L12 Ir₃Ti by PET-OMAD-S (machine-learned potential) => average volume per atom 14 Å^3/atom; vs measured: volume = 14.21 Å³/atom (diffraction)
B2 YZn in Pm-3m, -1% biaxial strain in the (001) plane by r²SCAN => average volume per atom 22 Å^3/atom; vs measured: unstrained YZn (Pm-3m): volume = 22.90 Å³/atom (diffraction)
AlBN₂ in P3m1, uniaxial strain ε = -1.5% along [11̄00] by GGA-PBEsol => average volume per atom 8 Å^3/atom
Bi₂LuO₄I in P4/mmm by PET-OMAD-S (machine-learned potential) => average volume per atom 18 Å^3/atom; vs measured: volume = 17.89 Å³/atom (diffraction)
SbGa2AlN4 in P-4m2 by PET-OMat-S (machine-learned potential) => average volume per atom 13 Å^3/atom
AlBP₂ in R3m, uniaxial strain ε = +1% along [112̄0] by GGA-PBEsol => average volume per atom 16 Å^3/atom
Co₂HfSi₂ in I4/mmm by GGA-PBEsol => average volume per atom 13 Å^3/atom
ordered Cd₀.₅Zn₀.₅S in P6₃mc by GGA-PBEsol => average volume per atom 22 Å^3/atom
AlYN₂ in P3m1, under biaxial strain of +2% in the (0001) plane by GGA-PBEsol => average volume per atom 14 Å^3/atom
RbO₃Br in R3m, under biaxial strain of -1% in the (0001) plane by r²SCAN => average volume per atom 18 Å^3/atom
hcp calcium metal in P6₃/mmc, initial structure: hcp by LDA => average volume per atom 38 Å^3/atom; vs measured: Ca (Fm-3m): volume = 43.63 Å³/atom (299 K, diffraction)
TlLiO₂ in I4₁/amd by rev-vdW-DF2 => average volume per atom 12 Å^3/atom
Sc3AgN in Pm-3m by PET-MAD-S 1.6 (machine-learned potential) => average volume per atom 17 Å^3/atom
gamma-titanium monoaluminide, under biaxial strain of +3% in the (001) plane by r²SCAN => average volume per atom 16 Å^3/atom
AlAgRuPt in F4̄3m by PET-OMat-S (machine-learned potential) => average volume per atom 15 Å^3/atom
Ru₂SrP₂ in I4/mmm by GGA-PBEsol => average volume per atom 18 Å^3/atom